Compound, Symmetry, System, Theory, Remark, Result, measured
SrK₂P₄O₁₂, I4̄, -, PBE0, -, electronic part of the relative permittivity (εel) 2.25; wavenumber of the lowest optical phonon at the Γ point 59 cm^-1; max. Gamma-point phonon frequency (incl. LO/TO splitting) 1347 cm^-1, -
Pb₂Pt₃Te₂, Pmmn, -, r²SCAN+rVV10, -, "degree of current spin polarization (negative when minority-spin dominated) 0.00 %; RMS Fermi velocity vF,rms 6.09 10⁵ m/s; ħω_p (minimum over directions) 2.45 eV; ρλ product 32.0 10⁻¹⁶ Ω m²; resistivity × electron MFP, best axis 25.9 10⁻¹⁶ Ω m²; highest ρλ among the transport axes 55.6 10⁻¹⁶ Ω m²", -
M-type LuTaO4, C2/c, -, HSE06, -, computed Eg (direct) 5.91 eV; computed band gap including spin-orbit coupling 5.74 eV; D_calc 9.78 g/cm^3; energy relative to competing phases 8 meV/atom, LuTaO4 (phase not stated): density 9.75 g/cm³
VHfB₄, P6/mmm, -, r²SCAN with the coupling to phonons, -, Sommerfeld constant γ from r2SCAN 5.66 mJ/(mol K²), -
InAgTeS, I2₁2₁2₁, -, HSE06, -, phonon thermal conductivity in the direction of highest conductivity at room temperature from HSE06 Boltzmann transport calculations 0.94 W/mK, -
LiMg6Rh2, P42/mnm, -, r2SCAN, -, modulus of rigidity 26 GPa; Young modulus 70 GPa, -
Fe3GaSi2, P6/mmm, (10-10) surface, r2SCAN, -, surface energy 1.83 J/m^2, -
In2Ga4O9, P-3c1, -, r2SCAN, -, D_calc 6.80 g/cm^3; energy relative to competing phases 51 meV/atom; cohesion energy 4.74 eV atom⁻¹, -
AlY₃O₆, Cmc2₁, -, r²SCANh, -, mean atomic volume 13.0 Å^3/atom, -
BiPrBa, I4/mmm, -, r2SCAN, 4f moments left out; the magnetic order is undecided, max. atomic moment 0.39 Bohr magnetons; Js 0.07 T; absolute DOS spin polarization at EF 44 %; magnetic energy difference ΔE = E_other − EFM (lowest-energy other order) 1 meV per magnetic atom, -
AgZn2GaS4, I-42m, -, strained cells' stresses (r²SCAN+rVV10), -, longitudinal modulus used as AMSET input 114 GPa, -
ScCuBaTe₃, Cmcm, -, r2SCAN, -, heat of formation -1.36 eV atom⁻¹, -
MoBiO₄, Cmcm, -, HSE06, -, D_calc 7.59 g/cm^3; energy relative to competing phases 34 meV/atom, -
GeSe₂ (germanium diselenide), Fdd2, -, HSE06+D3, -, computed Eg 2.49 eV, GeSe2 (amorphous): optical gap 2.1 eV (298 K)
In₂Te₃ (indium(III) telluride), Cc, (001) facet, r²SCAN+rVV10, -, surface energy 0.56 J/m^2, -
β-Sr₂GeN₂, -, -, r²SCAN+rVV10, -, mean atomic volume 18.6 Å^3/atom, Sr2GeN2 (P42/mbc): volume 18.74 Å³/atom (diffraction)